Q: What does DFT-PBE give for Hf3N2 [R3m, #160]?
A: The density of states within about 0.2 eV of the Fermi level is 0.591 states/eV per atom.

Q: What does DFT (LDA) give for SrFeO2 [P4/mmm]?
A: The volume is 12 Å³/atom.
When SrFeO2 (P4/mmm) is measured, the volume is 13.84 Å³/atom (diffraction).

Q: What does TASK give for Cs2TiCl6 [Fm-3m] (at 4.5 GPa) (remark: doubtful)?
A: The hole mass (harmonic mean over directions) is 1.577 m_e.

Q: What does DFT-r2SCAN give for face-centered cubic Pt?
A: The volume is 15 Å³/atom.
When Pt (Fm-3m) is measured, the volume is 15.08 Å³/atom (diffraction).

Task: estimate the PBE+D3(BJ) result for CaCl2O2Ti [Pmm2, #25] (remark: doubtful).
Answer: mean electron mass 1.05 m_e

Task: estimate the DFT-r2SCAN result for C3Ge5 [Pm, #6].
Answer: volume 14 Å³/atom

Q: What does DFT-HSE06 give for GdOBr [P4/nmm]?
A: The net moment is 2.3 μB/atom.

Q: What does r²SCAN+D3(BJ) give for AsBi2ClLu2 [P3m1, #156]?
A: The lattice constant a is 3.858 Å, the lattice constant c is 26.19 Å, the density is 8.639 g/cm³, the mean distance to the nearest neighbour is 2.929 Å, the shortest distance from Bi to its first shell of neighbours is 2.824 Å and the longest distance from Bi to its first shell of neighbours is 3.858 Å.